{"compound": "Y3Co6NiC2", "space_group": "P6_3/mmc", "method": "DFT (PBE)", "maximum site-projected spin moment [μ_B]": 0.000}
{"compound": "Li2PdCrO4", "space_group": "C2/m", "method": "DFT (r2SCAN)", "maximum site-projected spin moment [μ_B]": 2.810}
{"compound": "B8 manganese(II) oxide", "method": "DFT (PBEsol)", "maximum site-projected spin moment [μ_B]": 4.192, "experiment": "MnO (Fm-3m): ordered moment = 4.79 μB (for Mn)"}
{"compound": "Bi2RuFeO6", "space_group": "C2/m", "system": "at 3 gigapascals", "method": "HSE03", "maximum site-projected spin moment [μ_B]": 4.181}
{"compound": "cubic perovskite strontium cobaltite", "space_group": "Pm-3m", "method": "hybrid DFT (HSE06)", "maximum site-projected spin moment [μ_B]": 3.033, "experiment": "ordered moment = 2.5 μB (cubic perovskite, single crystal, for Co, high-pressure synthesis)"}
{"compound": "CdVFeO4", "space_group": "Pnma", "method": "DFT (r2SCAN)", "maximum site-projected spin moment [μ_B]": 4.080}
{"compound": "GdYPt2Bi2", "space_group": "R3m", "method": "WC", "maximum site-projected spin moment [μ_B]": 6.976}
{"compound": "cobalt(II,III) oxide", "space_group": "Fd-3m", "system": "at 4.5 gigapascals", "method": "optB88-vdW", "maximum site-projected spin moment [μ_B]": 2.211, "experiment": "Co3O4 (normal spinel, Fd-3m) at ambient pressure: ordered moment = 3.02 μB (for Co)"}